rhombohedral Sb2Te3 (space group R-3m, No. 166), 2D form, 2 layers thick
functional: DFT (LDA)
ionization potential: 4.94 eV

monoclinic YNbO4 (space group P2/c, No. 13), (001) facet, 10.5 Å slab
functional: DFT-PBEsol
ionization potential: 7.22 eV

SiO2, thin film exposing the (001) face, approximately 9 Å thick
functional: MS2
ionization potential: 8.26 eV

HfSSe (space group P3m1), sheet, 1 layer
functional: PBE+D3(BJ)
ionization potential: 5.70 eV

rock-salt BaS, (110) facet, 6.7 Å slab
functional: DFT-PBEsol
ionization potential: 3.48 eV
experiment: BaS (cubic, Fm-3m): ionisation energy 4.9 eV (298 K, photoelectric threshold)

Mo2Te3S (space group Cm), sheet, 2 layers
functional: DFT-r2SCAN
remark: doubtful
ionization potential: 5.38 eV

trigonal Ga3P2As (space group P3m1, No. 156), (11-20) facet, 3.9 Å slab
functional: DFT-r2SCAN
ionization potential: 5.66 eV

monoclinic ordered W0.5Mo0.5Se2 (space group Cc, No. 9), 2D form, 2 layers thick
functional: PBE+D3(BJ)
remark: doubtful
ionization potential: 5.00 eV

wurtzite InN (space group P63mc), (10-10) surface, 6.1 Å film
functional: DFT-PBEsol
ionization potential: 5.21 eV

rhombohedral ordered Ba0.5Sr0.5O (space group R-3m, No. 166), (11-20) facet, 3.8 Å slab
functional: HSE06@PBE
ionization potential: 4.35 eV

CrCoS2Br2, 2D form
functional: DFT-PBE
ionization potential: 5.78 eV

Bi2InSbTe3Se3 (space group Cm), sheet, 2 layers
functional: HSE06@PBE
ionization potential: 5.38 eV

hexagonal ZnTe (space group P6_3mc, No. 186), (11-20) facet, 8.6 Å slab
functional: HSE06@PBE
ionization potential: 5.83 eV
experiment: ZnTe (phase not stated): ionisation energy 5.76 eV (photothreshold)

hexagonal CdTe, (10-10) facet, 16.2 Å slab
functional: DFT (LDA)
ionization potential: 5.52 eV
experiment: CdTe (F-43m): ionisation energy 5.8 eV

orthorhombic HInO2 (space group Pmn2_1, No. 31), (100) facet, 9.9 Å slab
functional: AM05
ionization potential: 6.40 eV

2H-WS2, 2D form, 1 ML
functional: r2SCAN+rVV10
ionization potential: 5.92 eV
experiment: WS2 (R3m): ionisation energy 5.74 eV (film, 1 layer)